r²SCAN run on SmMn2Ga2 [I4/mmm] (remark: not the ground state) finished: mean atomic volume = 20 A^3/atom
r²SCAN run on Pt2Si3 [P63/mmc], at 4 GPa finished: mean atomic volume = 16 A^3/atom
AM05 run on Ag9InSn2 [P-6m2] finished: mean atomic volume = 19 A^3/atom
rev-vdW-DF2 run on ZrS3 [P21/m], -0.75% uniaxial strain along [001] finished: mean atomic volume = 21 A^3/atom
MACE-MPA-0 (machine-learned potential) run on Cu4Zn2SiGeS8 [C2], +1% uniaxial strain along [010] finished: mean atomic volume = 19 A^3/atom
GGA-PBEsol run on LiAg2TaSe4 [P-42m] finished: mean atomic volume = 29 A^3/atom
r²SCAN run on Ga2Al2N3P [Cm], -2% uniaxial strain along [001] finished: mean atomic volume = 13 A^3/atom
PET-OMat-S (machine-learned potential) run on Mn2Ga2Si [P-3m1], -2% biaxial strain in the (0001) plane finished: mean atomic volume = 14 A^3/atom
MACE-MPA-0 (machine-learned potential) run on Co5CuTi6 [Cmmm], -1% biaxial strain in the (100) plane finished: mean atomic volume = 13 A^3/atom
r²SCAN run on Ni9AlSn2 [I4/mmm], I4/mmm order with 56% unlike pairs finished: mean atomic volume = 12 A^3/atom
MACE-MPA-0+D3(BJ) (machine-learned potential) run on C12H12S4 [P21/c], at 3 GPa finished: mean atomic volume = 9 A^3/atom; vs observed: C12H12S4 (P21/c) at ambient pressure: volume = 10.66 Å³/atom (296 K, diffraction)
r²SCAN run on ordered Rb0.5Na0.5PbP [P3m1] finished: mean atomic volume = 30 A^3/atom
r²SCAN run on CuAgSb2O4 [Pmn21] finished: mean atomic volume = 15 A^3/atom
rVV10 run on C31H19N3 [Cc], -1.5% biaxial strain in the (001) plane finished: mean atomic volume = 10 A^3/atom; vs observed: unstrained C31H19N3 (Cc): volume = 10.31 Å³/atom (102 K, diffraction)
r2SCAN+D3(BJ) run on C6I2N4S2 [P21/c], at 6 GPa finished: mean atomic volume = 14 A^3/atom
PET-OMat-S (machine-learned potential) run on Cu2GeS3 [Imm2] finished: mean atomic volume = 19 A^3/atom